| Crystal | Space group | System | Functional | Remark | Volume [Å³ per atom] | experiment |
|---|---|---|---|---|---|---|
| monoclinic ZrTa2TiO8 | P2/m, monoclinic | pressurized to 7.5 GPa | r2SCAN | - | 12 | - |
| tetragonal CdHg4Te5 | I-4, tetragonal | - | r2SCAN | - | 36 | - |
| cubic Mg6GeO8 | Fm-3m, cubic | under biaxial strain of -0.8% in the (001) plane | r2SCAN | - | 10 | - |
| Sc4AsS4 | C2/m | - | HSE06 | - | 20 | - |
| triclinic Sc4Ta2O11 | P-1, triclinic | - | r2SCAN | - | 11 | - |
| hexagonal CoNi5 | P-62m, hexagonal | - | PBEsol | - | 10 | - |
| orthorhombic CZTS | Ama2, orthorhombic | +0.8% strain applied along the [100] axis | r2SCAN | - | 20 | unstrained Cu2ZnSnS4 (I-4): volume = 20.02 Å³/atom (293 K, diffraction) |
| tetragonal PuGa | I4/mmm, tetragonal | - | PBEsol | - | 20 | - |
| hexagonal Hf2Sn | P63/mmc, hexagonal | - | LDA | - | 20 | - |
| monoclinic beryllium diphosphide | P21/c, monoclinic | pressurized to 5 GPa | HSE06 | - | 15 | - |
| C2HCl5 | Pnma | at 1.5 GPa | r²SCAN+D3(BJ) | - | 19 | - |
| tetragonal LaCoPtSi2 | P4/nmm, tetragonal | - | PBEsol | - | 17 | - |
| hexagonal Pt2Si3 | P63/mmc, hexagonal | - | r2SCAN | - | 16 | - |
| tetragonal MoNb9 | P4/mmm, tetragonal | - | GFN1-xTB (tight binding) | - | 19 | - |
| monoclinic Zn2Sb2O7 | C2/m, monoclinic | +2.4% strain applied along the [001] axis | r2SCAN | - | 14 | - |
| monoclinic CrV3P4 | Pm, monoclinic | under biaxial strain of +1% in the (001) plane | PET-MAD-S 1.6 (machine-learned potential) | - | 13 | - |
| triclinic Sn2BiSbTe5 | P1, triclinic | - | r2SCAN | - | 35 | - |
| monoclinic Au4SnGeSb2 | P2/m, monoclinic | - | PET-MAD-S 1.6 (machine-learned potential) | doubtful: it relaxed to a cell whose proportions differ from the given one's by over 8% | 22 | - |
| stannite Cu2HgGeS4 | - | +2% strain applied along the [100] axis | PET-MAD-S 1.6 (machine-learned potential) | - | 20 | unstrained Cu2HgGeS4 (I-42m): volume = 19.84 Å³/atom (diffraction) |
| hexagonal PdPtNi6 | P-6m2, hexagonal | FM ordering | PBEsol | - | 12 | - |
| tetragonal LiSbO2 | P4/nmm, tetragonal | - | mBEEF | - | 14 | - |
| hexagonal Ni5Si | P-62m, hexagonal | +0.75% strain applied along the [11-20] axis | PBEsol | - | 10 | - |
| Ba2LaRuO6 | P-1 | - | r2SCAN | - | 16 | volume = 15.59 Å³/atom (diffraction) |
| monoclinic SnBiSe2 | P21/m, monoclinic | - | SevenNet-l3i5 (machine-learned potential) | doubtful: it relaxed to a cell whose proportions differ from the given one's by over 8% | 28 | - |
| FeSi2 | Fm-3m | - | MS-B86bl | - | 13 | FeSi2 (P4/mmm): volume = 12.88 Å³/atom (diffraction) |
| tetragonal LaAu2Si2 | P4/nmm, tetragonal | - | r2SCAN | - | 20 | LaAu2Si2 (I4/mmm): volume = 19.15 Å³/atom (diffraction) |
| cubic Sr6Al2O | Fm-3m, cubic | - | MACE-MPA-0 (machine-learned potential) | - | 33 | - |
| trigonal Hf3Co3Cu4 | P3m1, trigonal | - | PET-OMat-S (machine-learned potential) | - | 15 | - |
| RuMnIr6 | P4/mmm | - | PET-OMat-S (machine-learned potential) | - | 14 | - |
| orthorhombic NbW5Mo6 | Immm, orthorhombic | - | PBEsol | - | 16 | - |
| cubic Hg7In | Fm-3m, cubic | - | r2SCAN | - | 27 | - |
| hexagonal ScNbNi4Al2 | P-6m2, hexagonal | - | HSE06 | - | 14 | - |